Relaxed structures from a DFT study of interstitial Pd in BP (F-43m)

They can include metastable forms and reference structures, such as a clean host or a free molecule. Learned potentials proposed many of the starting structures, and made any amorphous part.

A periodic cell (B27P27Pd, charge +2), relaxed in r2SCAN with forces of up to 0.32 eV/Å left:
55
Lattice="-6.8043 0 6.8043 0 6.8043 6.8043 -6.8043 6.8043 0" pbc="T T T"
B -4.557 4.532 0.026
B -0.065 2.206 2.205
B -6.803 4.534 2.271
B -2.288 4.529 2.28
B -4.558 6.777 2.269
P -3.42 3.397 3.404
P -5.682 5.659 3.406
P -7.945 7.93 3.439
B -2.29 2.269 4.544
B -4.551 4.527 4.54
B -6.8 6.801 4.547
B -4.563 0.027 4.566
B -0.058 4.548 4.551
B -2.278 6.79 4.551
B -4.57 8.964 4.59
B -8.926 4.565 4.656
P -5.687 3.393 5.663
P -7.888 5.716 5.749
P -3.425 5.664 5.663
P -10.211 7.939 5.683
P -5.694 7.92 5.714
P -7.966 10.204 5.681
B -4.583 2.211 6.758
B -6.82 4.511 6.812
B -2.292 4.54 6.785
B -9.09 6.809 6.832
B -4.541 6.792 6.807
B -2.267 9.034 6.833
B -6.825 9.077 6.817
B -6.818 13.572 6.801
P -10.23 10.153 7.802
P -7.967 3.398 7.94
P -10.222 5.661 7.949
P -5.718 5.715 7.928
P -12.489 7.899 7.925
P -3.427 7.937 7.947
P -5.687 10.198 7.949
P -7.952 12.444 7.937
P -7.95 7.939 7.953
B -4.842 4.304 8.723
B -2.267 6.815 9.026
B -6.83 6.808 9.095
B -9.086 9.052 9.077
B -4.551 9.07 9.083
P -7.97 5.671 10.208
P -10.226 7.869 10.207
P -5.679 7.939 10.212
P -12.685 10.139 10.234
P -7.875 10.198 10.217
Pd -10.466 10.588 10.261
P -10.019 12.732 10.399
B -6.805 9.046 11.358
P -7.949 7.918 12.48
P -12.478 12.447 12.473
P -10.194 10.197 12.603

A periodic cell (B27P27Pd, charge +4), relaxed in r2SCAN with forces of up to 0.19 eV/Å left:
55
Lattice="-6.8043 0 6.8043 0 6.8043 6.8043 -6.8043 6.8043 0" pbc="T T T"
B -2.238 2.238 -0.001
B -6.804 6.802 0.008
B -2.248 0.046 2.237
B -0.015 2.237 2.239
B -6.791 4.563 2.243
B -4.554 6.753 2.232
B -4.537 2.278 2.267
B -2.268 4.521 2.266
P -3.402 3.399 3.406
P -5.666 5.657 3.421
P -7.94 7.951 3.421
B -2.272 2.279 4.538
B -4.531 4.521 4.537
B -8.965 4.708 4.544
B -6.801 6.805 4.51
B -4.654 8.877 4.521
B -4.563 0.045 4.56
B -6.787 2.246 4.568
B -0.02 4.553 4.568
B -2.241 6.753 4.56
P -5.659 3.404 5.684
P -7.883 5.706 5.716
P -3.408 5.653 5.682
P -5.718 7.906 5.722
P -10.199 7.952 5.681
P -7.949 10.203 5.685
B -6.797 4.524 6.798
B -2.249 4.554 6.804
B -9.083 6.799 6.79
B -4.522 6.805 6.793
B -11.359 9.05 6.803
B -6.812 9.085 6.801
B -4.572 11.363 6.805
P -7.931 3.411 7.943
P -10.194 5.651 7.936
P -5.692 5.704 7.913
P -12.472 7.922 7.942
P -7.918 7.902 7.914
P -3.414 7.952 7.94
P -10.207 10.208 7.852
P -5.679 10.195 7.946
P -7.94 12.487 7.944
B -4.587 4.631 8.988
B -9.014 8.977 8.996
B -6.804 6.802 9.085
P -7.933 5.652 10.203
P -10.19 7.763 10.203
P -5.677 7.951 10.204
P -12.602 10.235 10.203
P -7.818 10.179 10.21
P -10.218 12.64 10.207
Pd -10.22 10.198 10.32
P -7.927 7.914 12.481
P -12.486 12.494 12.48
P -10.19 10.225 12.632

A periodic cell (B27P27Pd, charge +4, net moment 2 μB), relaxed in r2SCAN with forces of up to 0.16 eV/Å left:
55
Lattice="-6.8043 0 6.8043 0 6.8043 6.8043 -6.8043 6.8043 0" pbc="T T T"
B -0.049 2.209 2.189
B -4.597 6.749 2.191
P -3.413 3.389 3.397
P -5.685 5.647 3.391
P -7.956 7.927 3.391
B -4.876 8.727 4.296
B -2.279 2.262 4.51
B -4.542 4.52 4.51
B -0.035 4.536 4.545
B -6.811 6.796 4.489
B -2.268 6.764 4.545
B -8.945 4.663 4.584
P -5.672 3.396 5.663
P -3.415 5.645 5.662
P -7.872 5.737 5.722
P -10.209 7.938 5.662
P -5.708 7.899 5.729
P -7.958 10.194 5.662
B -4.556 2.246 6.768
B -6.789 4.529 6.792
B -2.27 4.532 6.772
B -9.079 6.819 6.794
B -4.522 6.782 6.79
B -0.017 6.785 6.77
B -2.255 9.031 6.809
B -6.824 9.085 6.79
B -4.572 11.352 6.809
P -10.218 10.196 7.849
P -7.939 3.417 7.926
P -10.194 5.665 7.926
P -5.687 5.686 7.92
P -12.495 7.915 7.892
P -7.919 7.922 7.921
P -3.419 7.933 7.933
P -5.675 10.188 7.931
P -7.949 12.464 7.912
B -4.567 4.564 8.985
B -2.258 6.805 9.024
B -9.054 9.029 8.982
B -6.806 11.343 9.023
B -9.08 4.528 9.054
B -6.809 6.797 9.069
B -4.546 9.061 9.052
P -7.95 5.657 10.201
P -10.199 7.762 10.152
P -5.676 7.931 10.204
P -12.642 10.213 10.157
P -7.843 10.205 10.218
P -10.21 12.571 10.209
Pd -10.296 10.108 10.495
B -4.559 6.813 11.346
B -6.794 9.045 11.348
P -7.947 7.923 12.458
P -12.484 12.466 12.458
P -10.026 10.385 12.71

A periodic cell (B27P27Pd), relaxed in r2SCAN with forces of up to 0.12 eV/Å left:
55
Lattice="-6.8043 0 6.8043 0 6.8043 6.8043 -6.8043 6.8043 0" pbc="T T T"
B -2.264 2.265 0.049
B -4.555 4.553 0.044
B -6.81 6.815 0.045
B -2.277 0.028 2.286
B -4.547 2.278 2.292
B -0.024 2.279 2.286
B -6.8 4.545 2.287
B -2.278 4.545 2.292
B -4.545 6.798 2.289
P -3.413 3.412 3.414
P -5.68 5.679 3.415
P -7.949 7.951 3.414
B -6.818 6.812 4.55
B -4.567 0.038 4.58
B -6.786 2.257 4.581
B -2.28 2.28 4.556
B -4.544 4.544 4.556
B -9.047 4.578 4.636
B -0.039 4.568 4.583
B -2.252 6.782 4.584
B -4.573 9.024 4.661
P -5.68 3.411 5.682
P -7.944 5.689 5.68
P -3.411 5.679 5.683
P -5.697 7.933 5.686
P -10.219 7.95 5.682
P -7.95 10.218 5.683
B -4.559 2.268 6.798
B -6.827 4.549 6.809
B -2.262 4.562 6.797
B -9.082 6.806 6.811
B -4.552 6.823 6.811
B -6.808 9.079 6.813
P -10.218 10.226 7.801
P -5.723 5.72 7.895
P -7.917 7.914 7.901
P -7.946 3.416 7.951
P -10.213 5.68 7.95
P -3.418 7.946 7.95
P -12.474 7.958 7.966
P -5.683 10.211 7.95
P -7.954 12.479 7.964
B -4.683 4.705 9.043
B -6.817 6.816 9.076
B -8.942 8.946 9.057
Pd -10.255 10.203 10.053
P -7.946 5.682 10.218
P -10.176 7.83 10.23
P -5.684 7.946 10.217
P -7.842 10.18 10.224
P -12.602 10.261 10.221
P -10.254 12.598 10.218
P -7.942 7.944 12.501
P -12.486 12.486 12.499
P -10.213 10.207 12.588

A periodic cell (B27P27Pd, charge +1, net moment 1 μB), relaxed in r2SCAN with forces of up to 0.27 eV/Å left:
55
Lattice="-6.8043 0 6.8043 0 6.8043 6.8043 -6.8043 6.8043 0" pbc="T T T"
B -2.261 2.231 0.04
B -0.064 2.204 2.231
B -6.807 4.533 2.273
B -2.287 4.526 2.279
B -4.56 6.776 2.271
P -3.421 3.396 3.404
P -5.688 5.661 3.408
P -7.955 7.924 3.417
B -2.291 2.262 4.542
B -4.553 4.527 4.542
B -0.046 4.538 4.543
B -6.811 6.803 4.548
B -4.57 0.028 4.568
B -2.275 6.782 4.554
B -4.563 8.966 4.605
B -8.932 4.562 4.675
P -5.689 3.396 5.67
P -7.9 5.708 5.736
P -3.427 5.665 5.667
P -10.221 7.935 5.677
P -5.703 7.926 5.698
P -7.963 10.201 5.672
B -4.576 2.218 6.768
B -6.816 4.532 6.819
B -2.291 4.534 6.788
B -9.092 6.808 6.829
B -4.549 6.807 6.805
B -6.828 9.076 6.818
B -4.555 11.334 6.828
B -6.818 13.571 6.805
P -10.24 10.164 7.809
P -7.956 3.397 7.941
P -10.222 5.661 7.946
P -5.719 5.724 7.915
P -12.492 7.905 7.929
P -7.954 7.939 7.945
P -3.422 7.934 7.943
P -5.688 10.199 7.946
P -7.959 12.448 7.939
B -4.801 4.378 8.78
B -2.265 6.822 9.045
B -6.832 6.812 9.091
B -9.08 9.043 9.074
B -4.551 9.068 9.084
P -7.964 5.668 10.207
P -10.223 7.861 10.213
P -5.685 7.938 10.212
P -12.668 10.157 10.187
P -7.874 10.195 10.224
Pd -10.415 10.534 10.255
P -10.083 12.699 10.351
B -6.803 9.046 11.364
P -7.949 7.917 12.482
P -12.48 12.446 12.466
P -10.19 10.184 12.603

A periodic cell (B27P27Pd, charge +3, net moment 1 μB), relaxed in r2SCAN with forces of up to 0.18 eV/Å left:
55
Lattice="-6.8043 0 6.8043 0 6.8043 6.8043 -6.8043 6.8043 0" pbc="T T T"
B -2.243 2.245 0.015
B -4.562 4.555 0.012
B -2.252 0.028 2.242
B -0.039 2.227 2.216
B -6.785 4.553 2.238
B -4.57 6.748 2.201
B -4.534 2.273 2.272
B -2.268 4.532 2.271
P -3.4 3.402 3.403
P -5.664 5.656 3.403
P -7.948 7.944 3.404
B -4.875 8.716 4.305
B -4.545 0.026 4.548
B -6.784 2.259 4.549
B -2.269 2.275 4.533
B -4.53 4.53 4.532
B -6.797 6.807 4.502
B -0.028 4.544 4.557
B -8.942 4.684 4.57
B -2.259 6.77 4.555
P -5.657 3.407 5.675
P -7.861 5.74 5.725
P -3.404 5.657 5.677
P -5.706 7.91 5.748
P -10.197 7.951 5.673
P -7.95 10.207 5.679
B -4.542 2.257 6.792
B -6.779 4.54 6.808
B -2.258 4.545 6.799
B -9.067 6.821 6.803
B -4.511 6.798 6.808
B -6.816 9.095 6.812
P -7.926 3.425 7.941
P -10.183 5.668 7.933
P -5.671 5.694 7.939
P -12.479 7.927 7.912
P -7.919 7.931 7.94
P -3.406 7.95 7.946
P -10.204 10.208 7.878
P -5.664 10.201 7.946
P -7.937 12.48 7.931
B -4.551 4.58 9.024
B -9.033 9.048 9.014
B -6.801 6.805 9.084
P -7.938 5.666 10.208
P -10.21 7.759 10.174
P -5.667 7.945 10.208
P -12.63 10.222 10.172
P -7.832 10.213 10.215
P -10.198 12.589 10.211
Pd -10.294 10.094 10.524
P -7.935 7.936 12.465
P -12.473 12.48 12.465
P -10.014 10.4 12.711
B -6.809 6.8 13.591

A periodic cell (B64P64Pd, charge +2), relaxed in r2SCAN with forces of up to 0.15 eV/Å left:
129
Lattice="-9.0723 0 9.0723 0 9.0723 9.0723 -9.0723 9.0723 0" pbc="T T T"
B -4.508 4.503 0.036
B -6.808 6.808 0.025
B -6.801 4.532 2.272
B -2.276 4.519 2.263
B -9.07 6.801 2.269
B -4.534 6.798 2.274
B -6.805 9.066 2.27
B -9.082 11.313 2.256
P -3.408 3.395 3.404
P -5.671 5.666 3.406
P -7.939 7.932 3.404
P -10.212 10.19 3.401
B -4.505 0.043 4.507
B -6.802 2.267 4.537
B -2.268 2.259 4.524
B -9.068 4.532 4.537
B -4.536 4.531 4.537
B -0.073 4.462 4.483
B -11.315 6.81 4.526
B -6.803 6.799 4.537
B -2.273 6.796 4.535
B -9.07 9.065 4.537
B -4.536 9.066 4.537
B -6.814 11.312 4.525
P -5.67 3.401 5.67
P -7.938 5.666 5.671
P -3.407 5.666 5.67
P -10.197 7.939 5.674
P -5.672 7.932 5.67
P -12.443 10.23 5.685
P -7.942 10.193 5.671
P -10.232 12.443 5.676
B -6.812 0.05 6.839
B -11.312 4.515 6.819
B -6.803 4.53 6.803
B -2.271 4.531 6.801
B -9.067 6.8 6.805
B -4.536 6.799 6.804
B -0.042 6.811 6.805
B -11.317 9.081 6.814
B -6.802 9.064 6.804
B -2.274 9.071 6.803
B -13.605 11.344 6.808
B -9.074 11.328 6.803
B -4.525 11.319 6.816
B -6.843 13.507 6.845
B -13.439 6.855 6.916
P -7.938 3.396 7.935
P -10.197 5.666 7.944
P -5.672 5.665 7.935
P -7.939 7.934 7.938
P -3.406 7.935 7.936
P -10.195 10.21 7.949
P -5.674 10.198 7.94
P -12.471 12.476 7.942
P -10.221 14.738 7.948
P -12.396 7.985 8.022
P -14.729 10.235 7.974
P -7.963 12.444 7.969
B -6.813 2.261 9.075
B -9.076 4.522 9.064
B -4.538 4.53 9.069
B -11.313 6.79 9.101
B -6.804 6.798 9.065
B -2.271 6.8 9.072
B -13.602 9.081 9.099
B -9.066 9.067 9.076
B -4.535 9.069 9.067
B -11.338 11.338 9.076
B -6.801 11.33 9.079
B -2.264 11.326 9.072
B -9.076 13.609 9.08
B -9.07 18.128 9.064
P -10.209 3.392 10.203
P -12.467 5.666 10.222
P -7.948 5.658 10.184
P -14.741 7.939 10.223
P -10.202 7.941 10.214
P -5.675 7.941 10.192
P -17.013 10.189 10.201
P -12.466 10.213 10.226
P -7.938 10.209 10.207
P -3.405 10.198 10.206
P -14.74 12.446 10.183
P -10.209 12.474 10.212
P -5.673 12.461 10.22
P -12.471 14.739 10.197
P -7.943 14.737 10.218
P -10.207 17 10.204
B -6.835 4.468 11.271
B -9.097 6.78 11.315
B -4.535 6.81 11.307
B -11.336 9.067 11.349
B -6.797 9.08 11.32
B -13.611 11.335 11.343
B -9.071 11.339 11.344
B -4.535 11.333 11.339
B -11.34 13.61 11.341
B -11.344 18.131 11.336
P -14.759 14.694 12.326
P -7.984 7.988 12.425
P -10.233 5.657 12.458
P -12.477 7.933 12.478
P -14.744 10.194 12.471
P -10.209 10.21 12.481
P -5.673 10.217 12.468
P -17.023 12.443 12.456
P -12.466 12.464 12.469
P -7.938 12.473 12.476
P -10.197 14.738 12.47
P -12.475 16.999 12.475
B -7.093 6.591 13.245
B -9.082 9.075 13.62
B -11.339 11.338 13.613
B -13.595 13.58 13.596
P -10.227 7.944 14.74
P -12.477 10.2 14.741
P -7.939 10.217 14.744
P -14.749 12.405 14.74
P -10.196 12.465 14.744
P -17.203 14.683 14.727
P -12.381 14.742 14.75
Pd -14.971 15.145 14.781
P -14.537 17.285 14.933
B -9.071 11.334 15.877
P -10.206 10.195 17.008
P -12.469 12.463 17.013
P -17.003 16.996 17.004
P -14.723 14.725 17.134

A periodic cell (B64P64Pd), relaxed in r2SCAN:
129
Lattice="-9.0723 0 9.0723 0 9.0723 9.0723 -9.0723 9.0723 0" pbc="T T T"
B -2.263 2.265 0.013
B -4.519 4.521 0.036
B -6.816 6.816 0.031
B -9.073 9.075 0.011
B -4.537 2.268 2.273
B -6.804 4.536 2.273
B -2.267 4.538 2.274
B -9.073 6.803 2.273
B -4.536 6.804 2.273
B -11.342 9.07 2.279
B -6.803 9.073 2.274
B -9.066 11.345 2.281
P -3.402 3.402 3.405
P -5.67 5.67 3.406
P -7.938 7.937 3.405
P -10.205 10.207 3.408
B -4.529 0.027 4.53
B -6.806 2.27 4.541
B -9.07 4.534 4.541
B -4.536 4.537 4.54
B -0.027 4.532 4.53
B -11.316 6.809 4.533
B -6.804 6.804 4.54
B -2.27 6.806 4.541
B -9.071 9.072 4.54
B -4.534 9.071 4.542
B -11.341 11.342 4.54
B -6.806 11.316 4.535
P -5.671 3.403 5.673
P -7.937 5.669 5.673
P -3.403 5.67 5.673
P -10.199 7.943 5.674
P -5.669 7.937 5.673
P -12.469 10.214 5.673
P -7.943 10.199 5.674
P -10.213 12.47 5.673
B -6.824 0.039 6.832
B -9.071 2.269 6.809
B -4.538 2.27 6.808
B -11.298 4.515 6.837
B -6.805 4.536 6.808
B -2.269 4.539 6.808
B -9.071 6.802 6.808
B -4.535 6.805 6.808
B -0.041 6.828 6.834
B -11.335 9.078 6.807
B -6.801 9.072 6.808
B -2.268 9.071 6.81
B -9.079 11.334 6.807
B -4.51 11.295 6.84
B -13.557 6.845 6.883
B -6.85 13.545 6.908
P -7.938 3.402 7.944
P -5.67 5.67 7.939
P -7.937 7.937 7.937
P -3.402 7.937 7.944
P -10.207 10.206 7.939
P -12.476 12.476 7.938
P -10.194 5.668 7.955
P -12.456 7.958 7.958
P -14.745 10.218 7.953
P -5.667 10.193 7.956
P -7.965 12.449 7.966
P -10.218 14.746 7.953
B -9.07 4.538 9.078
B -4.536 4.537 9.072
B -11.339 6.806 9.077
B -6.804 6.805 9.072
B -13.608 9.076 9.079
B -9.072 9.072 9.071
B -4.537 9.07 9.078
B -15.874 11.343 9.078
B -11.342 11.341 9.072
B -6.807 11.335 9.08
B -9.079 13.608 9.081
B -11.342 15.876 9.078
P -10.202 3.403 10.215
P -12.466 5.67 10.219
P -7.949 5.673 10.2
P -14.743 7.945 10.218
P -10.214 7.939 10.201
P -5.672 7.95 10.199
P -17.009 10.21 10.214
P -12.474 10.2 10.203
P -7.94 10.213 10.202
P -3.402 10.204 10.214
P -14.741 12.466 10.201
P -10.202 12.473 10.204
P -5.67 12.466 10.218
P -12.465 14.742 10.2
P -7.944 14.742 10.217
P -10.208 17.01 10.213
B -6.823 4.521 11.305
B -9.091 6.811 11.326
B -4.516 6.827 11.303
B -11.343 9.071 11.343
B -6.811 9.091 11.326
B -13.604 11.326 11.329
B -9.072 11.342 11.344
B -11.326 13.604 11.329
P -14.748 14.755 12.314
P -7.993 7.994 12.425
P -12.427 12.428 12.432
P -10.215 5.674 12.47
P -12.476 7.936 12.479
P -14.739 10.199 12.472
P -10.209 10.207 12.476
P -5.674 10.214 12.47
P -17.002 12.482 12.488
P -7.937 12.475 12.478
P -10.199 14.739 12.472
P -12.478 17.005 12.484
B -6.945 6.957 13.545
B -9.09 9.091 13.604
B -11.326 11.326 13.605
B -13.458 13.468 13.577
Pd -14.783 14.723 14.571
P -10.217 7.951 14.747
P -12.461 10.195 14.748
P -7.949 10.215 14.746
P -10.197 12.463 14.748
P -14.768 17.131 14.748
P -14.711 12.347 14.765
P -12.355 14.715 14.758
P -17.139 14.772 14.752
P -10.205 10.206 17.016
P -12.467 12.468 17.025
P -17.014 17.015 17.021
P -14.739 14.736 17.114

A periodic cell (B64P64Pd, charge +1, net moment 1 μB), relaxed in r2SCAN with forces of up to 0.11 eV/Å left:
129
Lattice="-9.0723 0 9.0723 0 9.0723 9.0723 -9.0723 9.0723 0" pbc="T T T"
B -4.506 4.503 0.04
B -6.806 6.805 0.027
B -6.799 4.53 2.272
B -2.274 4.521 2.267
B -9.071 6.801 2.27
B -4.534 6.795 2.275
B -6.806 9.065 2.272
B -9.081 11.313 2.257
P -3.403 3.391 3.405
P -5.669 5.663 3.408
P -7.937 7.931 3.406
P -10.212 10.192 3.402
B -4.499 0.043 4.511
B -6.802 2.268 4.537
B -9.07 4.532 4.541
B -4.534 4.528 4.537
B -0.071 4.461 4.492
B -11.314 6.809 4.53
B -6.802 6.798 4.538
B -2.275 6.795 4.534
B -9.071 9.067 4.536
B -4.537 9.067 4.54
B -11.342 11.329 4.532
B -6.814 11.312 4.528
P -5.669 3.401 5.673
P -7.934 5.665 5.672
P -3.405 5.662 5.671
P -10.193 7.94 5.676
P -5.669 7.931 5.672
P -12.448 10.223 5.682
P -7.943 10.194 5.673
P -10.229 12.44 5.673
B -6.814 0.048 6.842
B -11.31 4.512 6.822
B -6.805 4.53 6.806
B -9.068 6.797 6.807
B -4.535 6.798 6.805
B -0.037 6.81 6.802
B -11.318 9.08 6.815
B -6.802 9.066 6.805
B -2.272 9.069 6.804
B -13.605 11.343 6.809
B -9.076 11.329 6.807
B -4.524 11.317 6.818
B -11.343 13.6 6.801
B -13.439 6.85 6.933
B -6.834 13.513 6.854
P -7.936 3.393 7.938
P -10.195 5.664 7.948
P -5.669 5.664 7.935
P -7.935 7.932 7.936
P -3.404 7.933 7.937
P -10.194 10.206 7.948
P -5.671 10.197 7.943
P -12.472 12.475 7.943
P -10.218 14.736 7.944
P -12.398 7.978 8.02
P -14.732 10.228 7.969
P -7.96 12.447 7.964
B -9.075 4.522 9.068
B -4.54 4.529 9.071
B -11.313 6.795 9.103
B -6.805 6.796 9.067
B -13.602 9.08 9.099
B -9.065 9.065 9.076
B -4.535 9.069 9.07
B -15.88 11.332 9.075
B -11.338 11.338 9.076
B -6.802 11.334 9.078
B -2.263 11.323 9.074
B -9.077 13.609 9.079
B -11.344 15.87 9.072
B -9.069 18.126 9.066
P -10.208 3.39 10.206
P -12.463 5.662 10.222
P -7.948 5.657 10.188
P -14.738 7.938 10.224
P -10.201 7.936 10.211
P -5.673 7.94 10.192
P -17.01 10.189 10.201
P -12.465 10.209 10.223
P -7.934 10.209 10.203
P -3.403 10.197 10.209
P -14.74 12.443 10.186
P -10.205 12.471 10.211
P -5.666 12.458 10.221
P -12.471 14.736 10.2
P -7.942 14.735 10.219
P -10.207 16.998 10.204
B -6.833 4.468 11.274
B -9.094 6.791 11.318
B -4.538 6.807 11.311
B -6.8 9.081 11.324
B -13.609 11.333 11.344
B -9.069 11.338 11.344
B -4.536 11.33 11.345
B -11.338 13.608 11.34
B -11.343 18.13 11.338
B -11.336 9.065 11.35
P -14.768 14.693 12.326
P -7.986 7.987 12.423
P -10.227 5.656 12.461
P -12.477 7.933 12.479
P -14.742 10.193 12.472
P -10.208 10.21 12.48
P -5.672 10.209 12.471
P -17.021 12.44 12.459
P -12.463 12.462 12.466
P -7.936 12.474 12.477
P -10.196 14.737 12.471
P -12.476 16.995 12.476
B -7.096 6.607 13.268
B -9.084 9.077 13.616
B -11.34 11.337 13.614
B -13.59 13.569 13.593
P -10.224 7.941 14.739
P -12.472 10.198 14.745
P -7.937 10.21 14.742
P -14.744 12.401 14.746
P -10.195 12.461 14.747
P -17.197 14.687 14.711
P -12.379 14.739 14.757
Pd -14.94 15.114 14.76
P -14.557 17.266 14.916
B -9.068 11.331 15.877
P -10.201 10.194 17.008
P -12.465 12.461 17.017
P -17.001 16.992 17.004
P -14.715 14.723 17.133

A periodic cell (B27P27Pd), relaxed in r2SCAN with forces of up to 0.27 eV/Å left:
55
Lattice="-6.8043 0 6.8043 0 6.8043 6.8043 -6.8043 6.8043 0" pbc="T T T"
B -0.036 2.231 2.243
B -2.277 4.516 2.263
B -4.556 6.761 2.253
P -3.411 3.386 3.39
P -5.685 5.652 3.391
P -7.947 7.919 3.385
B -2.279 2.25 4.528
B -4.546 4.519 4.53
B -0.027 4.525 4.533
B -6.81 6.798 4.535
B -2.266 6.766 4.541
B -4.576 8.957 4.593
B -8.942 4.553 4.672
P -5.682 3.388 5.659
P -7.919 5.694 5.689
P -3.416 5.654 5.655
P -10.221 7.926 5.657
P -5.696 7.916 5.669
P -7.952 10.191 5.654
B -4.561 2.236 6.773
B -6.82 4.535 6.795
B -2.277 4.524 6.778
B -9.083 6.798 6.805
B -4.553 6.801 6.792
B -2.257 9.033 6.83
B -6.815 9.063 6.8
B -4.547 11.325 6.811
B -6.812 13.573 6.799
P -10.242 10.19 7.815
P -7.945 3.385 7.921
P -10.215 5.65 7.922
P -5.721 5.698 7.881
P -12.486 7.913 7.92
P -7.938 7.917 7.911
P -3.409 7.919 7.923
P -5.678 10.189 7.926
P -7.955 12.445 7.929
B -4.679 4.578 8.922
B -9.038 8.977 9.036
B -6.819 6.799 9.065
B -2.264 6.812 9.054
B -4.541 9.056 9.069
B -6.799 11.326 9.065
P -7.95 5.654 10.191
P -10.216 7.823 10.192
P -5.68 7.926 10.197
P -12.608 10.191 10.155
P -7.845 10.177 10.216
Pd -10.252 10.357 10.21
P -10.233 12.611 10.18
B -4.559 6.816 11.349
B -6.786 9.037 11.353
P -7.943 7.913 12.465
P -12.476 12.446 12.452
P -10.185 10.173 12.578

A periodic cell (B27P27Pd, charge +2), relaxed in HSE06 with forces of up to 0.13 eV/Å left:
55
Lattice="-6.8043 0 6.8043 0 6.8043 6.8043 -6.8043 6.8043 0" pbc="T T T"
B -4.557 4.535 0.031
B -0.064 2.207 2.205
B -6.802 4.536 2.272
B -2.289 4.528 2.282
B -4.558 6.781 2.272
P -3.42 3.396 3.405
P -5.681 5.66 3.405
P -7.943 7.932 3.442
B -2.29 2.27 4.548
B -4.551 4.526 4.54
B -4.559 0.029 4.567
B -0.059 4.553 4.554
B -6.8 6.797 4.551
B -2.281 6.792 4.551
B -4.569 8.97 4.592
B -8.931 4.558 4.657
P -5.685 3.387 5.657
P -7.889 5.709 5.746
P -3.424 5.663 5.66
P -10.21 7.939 5.685
P -5.694 7.918 5.711
P -7.963 10.203 5.679
B -4.583 2.212 6.761
B -6.824 4.499 6.808
B -2.289 4.541 6.783
B -9.088 6.805 6.832
B -4.539 6.791 6.807
B -2.269 9.034 6.833
B -6.822 9.077 6.819
B -6.821 13.574 6.8
P -10.225 10.153 7.799
P -7.972 3.393 7.941
P -5.727 5.711 7.915
P -12.49 7.898 7.923
P -7.947 7.935 7.948
P -3.426 7.936 7.947
P -5.685 10.199 7.95
P -7.952 12.445 7.937
P -10.221 5.663 7.951
B -4.844 4.297 8.718
B -2.269 6.814 9.03
B -6.83 6.803 9.098
B -9.081 9.051 9.074
B -4.549 9.069 9.085
P -7.973 5.671 10.209
P -10.225 7.875 10.205
P -5.678 7.938 10.21
P -12.685 10.137 10.243
P -7.874 10.198 10.213
Pd -10.477 10.615 10.252
P -10.006 12.734 10.413
B -6.807 9.044 11.356
P -7.952 7.919 12.477
P -12.476 12.45 12.473
P -10.198 10.197 12.606

A periodic cell (B27P27Pd, charge +1, net moment 1 μB), relaxed in HSE06 with forces of up to 0.22 eV/Å left:
55
Lattice="-6.8043 0 6.8043 0 6.8043 6.8043 -6.8043 6.8043 0" pbc="T T T"
B -2.263 2.231 0.04
B -4.555 4.532 0.029
B -0.063 2.207 2.233
B -6.805 4.534 2.275
B -2.287 4.526 2.281
B -4.559 6.781 2.273
P -3.419 3.395 3.405
P -5.685 5.662 3.407
P -7.954 7.924 3.415
B -2.29 2.261 4.545
B -4.553 4.527 4.543
B -0.047 4.54 4.544
B -4.567 0.027 4.568
B -6.811 6.802 4.551
B -2.277 6.785 4.554
B -4.566 8.972 4.605
B -8.937 4.558 4.676
P -5.688 3.394 5.667
P -7.901 5.702 5.733
P -3.425 5.665 5.665
P -10.222 7.934 5.677
P -5.7 7.923 5.697
P -7.962 10.201 5.671
B -4.576 2.218 6.768
B -6.819 4.526 6.818
B -2.289 4.535 6.787
B -9.09 6.806 6.828
B -4.546 6.805 6.808
B -6.825 9.076 6.818
B -6.821 13.572 6.806
P -10.24 10.163 7.804
P -7.96 3.393 7.942
P -10.221 5.663 7.947
P -5.723 5.72 7.908
P -12.493 7.905 7.928
P -7.951 7.936 7.942
P -3.421 7.934 7.946
P -5.687 10.199 7.946
P -7.96 12.448 7.941
B -4.804 4.375 8.776
B -6.83 6.809 9.093
B -2.267 6.821 9.05
B -9.076 9.043 9.071
B -4.551 9.068 9.086
P -7.967 5.669 10.207
P -10.222 7.868 10.212
P -5.684 7.938 10.213
P -12.667 10.156 10.191
P -7.874 10.196 10.222
Pd -10.425 10.552 10.246
P -10.08 12.691 10.355
B -6.804 9.047 11.363
P -7.95 7.919 12.48
P -12.48 12.448 12.467
P -10.193 10.185 12.603

A periodic cell (B27P27Pd), relaxed in HSE06:
55
Lattice="-6.8043 0 6.8043 0 6.8043 6.8043 -6.8043 6.8043 0" pbc="T T T"
B -2.267 2.269 0.045
B -4.556 4.554 0.043
B -6.81 6.815 0.042
B -2.276 0.03 2.284
B -4.546 2.278 2.291
B -0.025 2.28 2.285
B -6.799 4.546 2.285
B -2.278 4.545 2.292
B -4.546 6.797 2.287
P -3.413 3.412 3.415
P -5.68 5.678 3.414
P -7.949 7.952 3.413
B -6.817 6.812 4.549
B -4.564 0.039 4.577
B -6.787 2.259 4.578
B -2.28 2.281 4.556
B -4.544 4.544 4.556
B -9.047 4.579 4.633
B -0.039 4.566 4.58
B -2.255 6.782 4.582
B -4.577 9.027 4.658
P -5.68 3.409 5.681
P -7.942 5.689 5.684
P -3.409 5.678 5.683
P -5.697 7.932 5.69
P -10.22 7.951 5.681
P -7.95 10.22 5.682
B -4.556 2.271 6.797
B -6.824 4.549 6.812
B -2.265 4.558 6.797
B -9.083 6.807 6.814
B -4.551 6.821 6.813
B -6.81 9.079 6.815
P -10.216 10.222 7.81
P -5.72 5.719 7.903
P -7.917 7.914 7.907
P -3.416 7.949 7.95
P -7.948 3.414 7.951
P -10.214 5.679 7.951
P -12.473 7.959 7.964
P -5.681 10.213 7.951
P -7.955 12.478 7.961
B -4.678 4.697 9.047
B -6.817 6.815 9.079
B -8.947 8.949 9.06
Pd -10.258 10.197 10.053
P -7.948 5.68 10.221
P -10.18 7.83 10.23
P -5.682 7.948 10.218
P -7.842 10.181 10.223
P -12.601 10.258 10.222
P -10.25 12.599 10.217
P -7.944 7.945 12.498
P -12.486 12.487 12.496
P -10.216 10.211 12.584
